Calculated properties

formula, symmetry, system, experiment, functional, remark, result
ZrInSeS, R3m, -, -, PBEsol, -, "elastic stiffness coefficient c13 16.62 GPa; elastic stiffness coefficient c33 66.26 GPa; elastic stiffness coefficient c44 14.53 GPa; direction-averaged ωp 3.649 eV; bare in-plane plasma frequency ωp,ab 4.138 eV; c-axis Drude plasma frequency 2.385 eV"
CaLu2AlO, P4/mmm, -, -, HSE12s, without LO-TO splitting, highest optical phonon frequency at Γ 414 cm-1
Sc4NiCu3, P4/mmm, -, -, HSE06, -, calculated VBM–CBM gap 0.00 eV
LaAlO3, R-3, -, "LaAlO3 (R-3c): refractive index = 2 (at 1240 nm, spectroscopic ellipsometry); LaAlO3 (phase not stated): electronic permittivity = 4", r2SCAN, -, lowest zone-center optical phonon frequency (negative if imaginary) 135.3 cm-1; one-third of the trace of the high-frequency dielectric tensor 4.077; directionally averaged long-wavelength refractive index 2.019; birefringence (ne − no) -0.041
V2Os, P-3m1, -, -, r2SCAN, -, volume 13.3 Å³ per atom
Na3PS3, R3m, -, -, PBEsol, -, ΔEf -0.85 eV/atom
Ba2NiCuAs2, P-6m2, -, -, r2SCAN+rVV10, -, density of states within about 0.2 eV of the Fermi energy 0.512 states/eV per atom
ordered AlAs0.5Sb0.5, P-4m2, -, -, r2SCAN, -, volume 26.1 Å³ per atom
L12 NiPt3, Pm-3m, -, -, HSE06, doubtful, lowest zone-center optical phonon frequency (negative if imaginary) 116.4 cm-1
RbTlSb2S4, C2, -, -, r2SCAN, -, calculated VBM–CBM gap 1.61 eV
ordered Mg2NBr0.5I0.5, R-3m, -, -, PBEsol, -, hole effective mass mh* harmonically averaged over directions 0.336 mₑ; shear modulus (VRH average) 48.20 GPa; Hill-averaged Young's modulus 119.4 GPa; elastic stiffness coefficient c11 189.7 GPa; elastic stiffness coefficient c12 44.42 GPa
ordered Ta0.25Nb0.75CoSi, P-43m, -, -, SevenNet-0 (machine-learned potential), -, shear modulus (VRH average) 41.25 GPa; Hill-averaged Young's modulus 115.9 GPa; highest Gamma-point phonon wavenumber of the calculated cell 328.6 cm-1; energy relative to the composition-weighted average of NbCoSi and TaCoSi in their F-43m forms -2.456 meV/atom; Poisson's ratio (Hill) 0.405; longitudinal wave velocity of the polycrystalline aggregate 5.886 km s⁻¹
Mo2Ag2Cu, I4mm, at 8 GPa, -, r2SCAN, -, relative volume variation -3.989 %
ScAu5, F-43m, -, -, PBEsol, -, crystallographic density Dx 15.56 g/cc; mean nearest-neighbor separation 2.841 Å; cell length a 7.603 Å; mean Sc-site bond distance (CN = 16) 3.187 Å
Ti2Co, I4/mmm, 8 GPa, -, rev-vdW-DF2, -, lowest zone-center optical phonon frequency (negative if imaginary) 201.2 cm-1
YAsO4, I41/a, lattice parameters set to ScAsO4 values, -, evGW@r2SCAN, -, calculated Eg (direct) 8.649 eV
Ta3MoGe2C2, P3m1, -, -, rev-vdW-DF2, doubtful: it includes the strain energy of another functional's geometry, ΔEf -0.44 eV/atom
Cu3VS2Te2, Cmm2, -, -, PBEsol, -, lowest zone-center optical phonon frequency (negative if imaginary) 69.41 cm-1
ScTiCu4ZnAl, P4/mmm, -, -, LDA, doubtful: it includes the strain energy of another functional's geometry, ΔEf -0.34 eV/atom
rhombohedral BiFeO3, R3c, -1% uniaxial strain along [0001], "unstrained BiFeO3 (R3c): volume = 12.40 Å³/atom (10 K, diffraction)", MACE-MPA-0 (machine-learned potential), -, volume 13.0 Å³ per atom
Ga4NP2Sb, Pmm2, -, -, PET-OMat-S (machine-learned potential), without LO-TO splitting, highest optical phonon frequency at Γ 419 cm-1
FeCo2In2Ga2, Fmmm, -, -, PBEsol, doubtful, net magnetic moment μ 0.04 μB/atom
HfV2S2Se3Te, Cm, -, -, r2SCAN+D3(BJ), -, net magnetic moment μ 0.26 μB/atom
InS, Pnnm, +1% biaxial strain parallel to (001), -, PBEsol, -, ε(0) 18.5
beta-WB, Cmcm, -, "Young's modulus = 608 GPa (β, orthorhombic Bf CrB-type)", r2SCAN, -, density of states within about 0.2 eV of the Fermi energy 0.373 states/eV per atom; average vF 7.017 10⁵ m/s; shear modulus (VRH average) 208.3 GPa; Hill-averaged Young's modulus 523.9 GPa; Poisson's ratio (Hill) 0.257; longitudinal wave velocity of the polycrystalline aggregate 6.397 km s⁻¹
γ-InSe, R3m, "under uniaxial strain of +3% in the [1-100] direction, other dimensions fixed", "unstrained InSe (rhombohedral, R3m): band gap = 1.32 eV (indirect)", HSE06+D3(BJ), -, calculated VBM–CBM gap 0.91 eV
Sc2CSb, P63/mmc, -, -, HSE06, -, volume 17.9 Å³ per atom
hexagonal close-packed Ru, -, under uniaxial strain of +1.5% in the [11-20] direction, -, PET-OMAD-S (machine-learned potential), -, strain energy 4.384 meV/atom; uniaxial stress (tension positive) 6.986 GPa
Zr2CoNi, P21/m, 12 GPa, -, r2SCAN-L, -, density of states within about 0.2 eV of the Fermi energy 0.774 states/eV per atom
Nb2MoPd, P4/mmm, -, -, HSE06, -, Debye temperature from elastic constants 326.7 K
YRuSi, P4/nmm, lattice parameters set to YNiSi values, -, PBEsol, -, "density of states within about 0.2 eV of the Fermi energy 0.741 states/eV per atom; direction-averaged ωp 3.846 eV; bare in-plane plasma frequency ωp,ab 3.877 eV; c-axis Drude plasma frequency 3.782 eV; directionally averaged resistivity–mean free path product 13.00 10⁻¹⁶ Ω m²; in-plane ρ0 × λ (⊥ c) 12.35 10⁻¹⁶ Ω m²"
BaCuInSi2, I-4m2, -, -, MS-B86bl, -, ΔEf -0.16 eV/atom